DFT (r2SCAN) run on Hf6Nb30C36O in Cm, #8, spin polarization neglected finished: cell volume per atom = 11.4 Å^3/atom
DFT (r2SCAN) run on Hf3Se in Cmcm, #63, (130) slab finished: surface formation energy = 1.50 J m-2
r2SCAN+rVV10 run on BaAs2 in Pc finished: cell volume per atom = 29.4 Å^3/atom [experiment: volume = 28.99 Å³/atom (diffraction)]
r2SCAN+rVV10 run on Sr2SiSe4 in P21/c, #14 finished: heat of formation = -1.62 eV/atom
r2SCAN+rVV10 run on cubic BaPbO3 in Pm-3m, #221, (110) slab finished: surface formation energy = 1.15 J m-2
the study of doping limits (r2SCAN+rVV10, against HSE06's band edges) run on YSb3S6 in P21/m, #11 finished: n-type pinning energy below the CBM = 0.34 eV, lowest Fermi level attainable by p-type doping, referenced to the VBM = 0.21 eV, lower of the two doping limits, each measured into the gap from its band edge = 0.21 eV
r2SCAN+rVV10 run on GeTe2 in P-3m1, #164, (11-20) slab finished: E_vac − EF = 5.12 eV
HSE06+D3 run on BiSbTe2S in R3m, #160 finished: heat of formation = -0.25 eV/atom
HSE06+D3 run on ZrSeS in P3m1, #156 finished: magnetic moment per atom = 0.00 μ_B/atom
DFT (r2SCAN) run on CaSi2 in I41/amd, #141 finished: density = 2.61 g cm⁻³, energy relative to the most stable decomposition products = 24 meV/atom, cohesive energy per atom = 4.21 eV/atom, Fermi-level density of states = 0.25 per eV per atom [experiment: density = 2.58 g/cm³ (α-ThSi2 type, high-pressure high-temperature synthesised form, X-ray diffraction)]
DFT (r2SCAN) run on NpNi4Pt in F-43m, #216 finished: cell volume per atom = 13.6 Å^3/atom
a fit to the RPA's screening (on r2SCAN's bands) run on ordered Cd0.2Zn0.8O in I-4m2, #119 finished: reciprocal screening length = 1.35 Å⁻¹
DFT (r2SCAN) run on SrNi2As2 in I4/mmm, #139 finished: B0 = 66 GPa
DFT (r2SCAN) run on MgTi4N5 in I4/m, #87 finished: mean surface energy of the equilibrium morphology = 1.44 J m-2, flatness of the minimum-surface-energy crystal shape = 1.01, elongation of the Wulff shape = 1, degree of sphericity of the equilibrium crystal habit = 0.81, E_f of a 5 nm nanoparticle = -1.683 eV/atom
DFT (r2SCAN) run on Y3P2S in Immm, #71 finished: B0 = 93 GPa
DFT (r2SCAN) run on Rb6OBr4 in R-3c, #167 finished: cell volume per atom = 37.2 Å^3/atom [experiment: volume = 36.95 Å³/atom (diffraction)]
DFT (r2SCAN) run on NbNiP in Pnma, #62, (210) slab, spin polarization neglected finished: E_vac − EF = 4.44 eV
DFT (r2SCAN) run on LiCoGa5 in P4/mbm, #127 finished: density = 6.69 g cm⁻³, energy relative to the most stable decomposition products = 128 meV/atom, cohesive energy per atom = 3.03 eV/atom, Fermi-level density of states = 0.10 per eV per atom
derived from HSE06, and from the study of self-trapping (r2SCAN, with the carrier's self-interaction removed) run on LiWO2(PO4) in Pna21 finished: computed band gap minus the self-trapped hole level depth = 2.92 eV
G0W0 from r2SCAN (with r2SCAN's spin-orbit coupling added) run on SrWN3 in C2/c, #15 finished: smallest direct bandgap in single-shot GW (G₀W₀) with spin–orbit effects = 2.56 eV, computed difference between the direct and fundamental band gaps (G0W0+SOC) = 0.16 eV
DFT (r2SCAN) run on Ta2V3Si3 in Ibam, #72, (321) slab finished: surface formation energy = 2.60 J m-2
DFT (r2SCAN) run on inverse Heusler Mn2CoSi in F-43m finished: heat of formation = -0.32 eV/atom
DFT (r2SCAN) run on beta-Ta in P42/mnm, #136, (110) slab finished: surface formation energy = 2.77 J m-2 [experiment: Ta (Im-3m): mean surface energy = 2.5 J/m² (solid at melting point)]
r2SCAN+rVV10 run on Ir2S7 in P21/m, #11, neutral S monovacancy finished: vacancy-induced Δμ_tot = 0.00 μB
RPBE run on Pd3As in I-4, (001) surface, slab: large finished: RPBE adsorption energy of O = 1.49 eV
DFT (r2SCAN) run on K2ZnSnTe4 in I-42m finished: cell volume per atom = 33.7 Å^3/atom
DFT (r2SCAN) run on Pd4GaSi in Pnma, (114) surface finished: E_vac − EF = 4.83 eV
r2SCAN+rVV10 run on ZrSnTe4 in Cmc21, #36 finished: shear modulus = 17 GPa, Young modulus = 41 GPa
RPBE run on ZrMoSi in Pnma, #62, (101) slab (remark: on (101), next to Mo and Zr) finished: activation barrier Ea for N2(ads) dissociation calculated with the RPBE functional = 1.20 eV, DFT-RPBE energy of side-by-side N2 dissociation products = -4.10 eV
rev-vdW-DF2 run on fcc Ne finished: magnetic moment per atom = 0.00 μ_B/atom
DFT (r2SCAN) run on BaNi2Cd in Pmma, #51 (remark: the magnetic order is undecided) finished: largest atomic magnetic moment = 0.24 μB, volume magnetization μ0M = 0.05 T, modulus of the electron spin polarization P(EF) = 17 %, energy by which FM order is favored over the best competing order = 2 meV per magnetic atom
DFT (r2SCAN) run on CaMgGeO4 in Pnma, #62 finished: B0 = 105 GPa